Computed values

DFT-HSE06 predicts that a sheet of AsN has a calculated band-gap energy of 2.9 eV.

DFT-r2SCAN predicts that the (110) surface plane of cubic HfOs (Pm-3m, cubic) (11.4 Å film) has a calculated band-gap energy of 0.0 eV.

DFT-HSE06 predicts that monoclinic ZrTiO4 (Pc, monoclinic) has a calculated band-gap energy of 4.6 eV. In the lab, ZrTiO4 (alloy, Pbcn) shows a band gap of 3.65 eV (diffuse reflectance at room temperature).

DFT (LDA) gives the (110) surface plane of chalcopyrite MgSnAs2 (10.8 Å film) a calculated band-gap energy of 0.8 eV.

LDA (VWN) gives the (010) surface of Mg2CdO3 (Immm) (8.9 Å film) a calculated band-gap energy of 1.8 eV.

HSE06@PBE gives a nanosheet of orthorhombic SnGePI (Pmn2_1, orthorhombic) (1 layer) a calculated band-gap energy of 1.5 eV.

PBE+D3(BJ) gives a nanosheet of rhombohedral InGaSe2 (R3m, rhombohedral) (1 layer) a calculated band-gap energy of 1.6 eV.

DFT-PBEsol predicts that the (110) surface of LiRuGa2 (Fm-3m) (4.3 Å film) has a calculated band-gap energy of 0.0 eV.